DFT results

Si$_5$C$_7$ (P1) by SCAN → ΔH$_f$ 0.74 eV/atom
ordered Cs$_{1.5}$K$_{0.5}$PO$_3$F (Pmn2$_1$) by LAK → computed band gap 5.21 eV
ordered Sc$_{0.75}$Al$_{0.25}$N (I4/mmm), Sn replacing Sc (SnSc) (site 2 of 2), 1 in 12 by DFT (PBE) → energy of substitution 5.15 eV
Nb$_2$O$_5$ (Pmmn), (010) slab, 12.9 Å film by GLLB-SC → computed band gap 3.12 eV; vs experiment: Nb2O5 (phase not stated): band gap = 3.4 eV (n-type)
ordered WTaS$_{1.5}$Te$_{1.5}$Se (P3m1), Bi replacing Ta (BiTa) (6-fold site), 12.5% Bi by r2SCAN meta-GGA (remark: doubtful: the cells may differ in a second way, such as a distortion that only some of them made, so their differences needn't come from the stated change) → DOS near E$_F$ (about ±0.4 eV) 0.386 states/eV per atom
ordered Cd$_{0.25}$Zn$_{0.75}$O (Cm) by r2SCAN+rVV10 → computed largest energy gap near the Fermi level 0.701 eV, computed energy separation between the highest filled and lowest empty states 0.701 eV; vs experiment: Cd0.25Zn0.75O (alloy, P63mc): band gap = 2.46 eV (film, near-band-edge luminescence)
SrAu$_2$O$_4$ (I4$_1$/a) by WC → computed band gap 1.61 eV
CoNiPd$_2$Ge$_2$Si$_2$ (Pm) by SevenNet-0 (machine-learned potential) → ΔH$_f$ -0.41 eV/atom